According to v2-sregTM, NbCo3Al2 (P4/mmm) has a calculated band-gap energy of 0.00 eV.

According to rev-vdW-DF2, a (0001)-oriented surface of Ir2Pt (P-3m1) (13.4 Å thick film) has a calculated band-gap energy of 0.00 eV.

According to HISS, TiS3 (Cmcm) has a calculated band-gap energy of 1.36 eV. As measured, TiS3 (P21/m) has a band gap of 0.9 eV (77 K, photocurrent spectroscopy).

At the HSE06 level, the (010) surface of TiAu9 (C2/m) (8.0 Å film) shows a calculated band-gap energy of 0.00 eV.